DFT results

Ca2HfZrO6 (P4/mmm) / PW91 (remark: doubtful) / direction-averaged hole mass m_h (harmonic mean) 1.290 m_e
PbCuTe2 (P4/mmm) / r2SCAN meta-GGA / heat of formation 0.0 eV per atom
GeSb2Te4 (R3m) / rVV10 (remark: without LO-TO splitting) / highest optical phonon frequency at Γ 167 cm-1 [experiment: GeSb2Te4 (alloy, R-3m): highest zone-centre phonon 172.5 cm⁻¹ (film, Raman scattering at 633 nm)]
PdPtNi2O4 (C2/m), +2.4% biaxial strain in the (100) plane, other dimensions held / DFT-LDA / electronic density of states near the Fermi level (within about 0.2 eV) 0.692 states/eV per atom / average in-plane normal stress (+ tensile, − compressive) 9.992 GPa
In4GaP4As (Cm), -2% biaxial strain in the (001) plane / DFT (PBEsol) / unit cell dimension a 21.02 Å / unit-cell edge length b 4.036 Å / length of lattice vector c 5.937 Å / calculated density 4.984 g/cm3 / average distance from each atom to its closest neighbor 2.464 Å / d_min(As–first shell) 2.582 Å
BaSr2Nb3O9 (P4/mmm) / MACE-MPA-0 (machine-learned potential) / lowest zone-center optical phonon frequency (negative if imaginary) 46.08 cm-1
InScAl2N4 (P-42m) / DFT (PBEsol) (remark: without LO-TO splitting) / highest optical phonon frequency at Γ 662 cm-1
LaAuAl3 (I4mm) / MACE-MPA-0 (machine-learned potential) / atomic volume 21 Å^3/atom